First-principles data

Calculations on Ag2ZnSiSe4 (C2, #5) (I-4 configuration) with PBE yield a mean atomic volume of 25 Å3/atom.

Calculations on VSn3S8 (P2/m, #10) with PBE+D3(BJ) yield a formation energy of -0.6 eV atom⁻¹.

With r²SCAN, we obtain for ordered Hf0.25Ti0.75O2 (Pmmm, #47) (uniaxially strained by +1.6% along [010], zero transverse strain) a theoretical minimum direct band gap of 2.198 eV.

With PBE, we obtain for a two-dimensional crystal of molybdenum disulfide (uniaxial strain of +0.5% parallel to the shortest primitive vector) an ionization potential (IP) of 5.9 eV.

Calculations on MgO (Fm-3m) (at 1.5 GPa) with PET-OMat-S (machine-learned potential) yield a mean atomic volume of 10 Å3/atom. When MgO (Fm-3m) at ambient pressure is measured, the volume is 9.34 Å³/atom (296 K, diffraction).

With PBE, we obtain for PtCdC2 (P4/nmm, #129) (under 10 GPa) an electronic density of states near the Fermi level (within about 0.2 eV) of 0.076 states/eV per atom.

Calculations on tin dioxide (Fd-3m, #227) with rigid-ion Morse (force field) yield a Hill shear modulus of 14.16 GPa, an aggregate Young's modulus Y (VRH) of 40.02 GPa, a C11 of 85.96 GPa, a C12 of 71.72 GPa and a C44 of 22.39 GPa. In experiments on SnO2 (P42/mnm), the Young's modulus is 263 GPa (298 K). In experiments on SnO2 (rutile, P42/mnm), the shear modulus is 101.8 GPa.

With SevenNet-l3i5 (machine-learned potential), we obtain for Ti2NbMoN4 (P3m1, #156) (uniaxial [1-100] strain of +0.5%) a total energy per atom referenced to zero strain of 0.292 meV per atom and a uniaxial tensile stress (negative in compression) of 1.766 GPa.

Calculations on Pb2TiSnO6 (Pmm2, #25) with mBJ (remark: doubtful) yield a hole effective mass (harmonic mean over directions) of 0.690 m₀.

Calculations on HfSi5C6 (P3m1, #156) with GFN1-xTB (tight binding) yield a mean atomic volume of 12 Å3/atom.

With SevenNet-l3i5 (machine-learned potential), we obtain for AgCrZrSe4 (P2/m, #10) a frequency of the lowest Γ-point optical mode (negative values denote imaginary frequencies) of 19.44 cm^-1.

With PBEsol, we obtain for 27R-silicon carbide (R3m, #160) (+1% (0001) biaxial strain, out-of-plane dimension fixed) a conduction-band effective mass of 0.39 m₀. In the lab, unstrained SiC (phase not stated) shows an electron mass of 0.6 m_e (mean value).

With LDA, we obtain for ordered Hf0.5Ti0.5TaSi2 (Pmm2, #25) a mean atomic volume of 16 Å3/atom.

Calculations on Fe2AsBr (P-6m2) with PBEsol yield a formation energy of 0.1 eV atom⁻¹.

With PBEsol, we obtain for ScLaBiFeO6 (R3, #146) (remark: not the ground state) a mean atomic volume of 13 Å3/atom.

With r²SCAN, we obtain for Ba2ZrRuO6 (Fm-3m, #225) a formation energy of -2.8 eV atom⁻¹.

Calculations on CdInAlO4 (Imma, #74) (ε_biax = -2.4% in the (001) plane) with PBE yield a theoretical minimum direct band gap of 1.576 eV.

With PBEsol, we obtain for HfZr2Nb2N5 (I4mm, #107) a mean atomic volume of 11 Å3/atom.

Calculations on La2RuAlO6 (C2/m) with PBE yield a mean atomic volume of 12 Å3/atom.

Calculations on YInN2 (Cmmm, #65) with B3LYP yield a theoretical energy gap of 2.1 eV.

Calculations on CdMnS2 (R3m, #160) with r²SCAN (remark: not the ground state) yield a largest local spin magnetic moment μ_spin of 4.437 μ_B.

Calculations on InB7N8 (Amm2) with PBE0@PBE yield a theoretical energy gap of 2.5 eV.

With PBEsol, we obtain for Nb7MoN8 (Pmm2, #25) a formation energy of -1.2 eV atom⁻¹.

Calculations on Hf2AuAl3 (R-3m, #166) with LDA yield a unit cell dimension a of 5.242 Å, a c lattice constant of 12.59 Å, a ρ of 10.56 g/cm3, an average distance from each atom to its closest neighbor of 2.739 Å, a minimum first-shell coordination distance d_min of Hf of 3.045 Å and a distance from hafnium to the furthest atom in its first coordination sphere of 3.219 Å.